compound & space group & observed & functional & calculated energy gap at the GLLB-SC level [eV] \\
\hline
cubic MgO (magnesium monoxide) & #225 & band gap = 7.8 eV & GLLB-SC & 8.32 \\